DFT results

| compound | space group | theory | result | experiment |
|---|---|---|---|---|
| 1T-MnO₂ | - | r²SCAN+U+rVV10 | largest atomic moment 2.70 μB; magnetisation 1.11 T; lead of parallel spins over the best other order 1 meV per magnetic atom | MnO2 (rutile, P42/mnm): ordered moment 2.34 μB (for Mn, neutron scattering) |
| F5 Mn2 | P1̄, triclinic | r²SCAN+U fit to orders | Curie-Weiss temperature by the fit to orders 230 K; mean-field Néel temperature by the fit to orders 310 K | F5 Mn2 (phase not stated): Curie-Weiss temperature -45 K (magnetic susceptibility) |
| rock-salt BaO | - | GW (G0W0 from HSE06) | calculated band gap 4.3 eV | band gap 3.98 eV (NaCl structure, 2 K, direct, at X) |
| Cs1 Na1 Pb4 Pd3 | P6/mmm, hexagonal | r²SCAN | volume 30 Å³ per atom | - |
| F2 K1 Ni1 | P4/mmm, tetragonal | r²SCAN+U | largest atomic moment 1.05 μB; magnetisation 0.00 T; lead of parallel spins over the best other order -30 meV per magnetic atom | - |
| ScCuSi2 | P4/nmm | r²SCAN | net magnetic moment 0.0 μB per atom | - |
| zircon-type ScAsO₄ | I4₁/amd, tetragonal | GGA-PBE | shear modulus 67 GPa; Young's modulus 173 GPa | - |
| Sn1 Yb1 | P4/mmm, tetragonal | r²SCAN | volume 26 Å³ per atom | volume 27.06 Å³/atom (diffraction) |
| Rh9 V2 W1 | R3̄m, rhombohedral | r²SCAN | volume 14 Å³ per atom | - |
| H2 O2 Pd1 | P3̄m1, trigonal | r²SCAN+rVV10 | net magnetic moment 0.0 μB per atom | - |
| β-LiAlO₂ | - | r²SCAN | shear modulus 63 GPa; Young's modulus 156 GPa | - |
| Er2 Ni1 Sb2 | P4̄m2, tetragonal | r²SCAN | volume 24 Å³ per atom | - |
| TlF3 | Fd-3m | r²SCAN | volume 24 Å³ per atom | TlF3 (Pnma): volume 12.40 Å³/atom (diffraction) |
| Ti3TaP4 | R3m | r²SCAN | density 5.95 g/cm³; energy above competing phases 35 meV/atom; cohesive energy 5.65 eV/atom; states at Fermi level 0.65 per eV per atom | - |
| CsLi4Cl5 | F-43m | GGA-PBE | calculated least direct gap 4.23 eV | - |
| N1 Ni3 Sr6 | P3̄m1, trigonal | r²SCAN | net magnetic moment 0.0 μB per atom | - |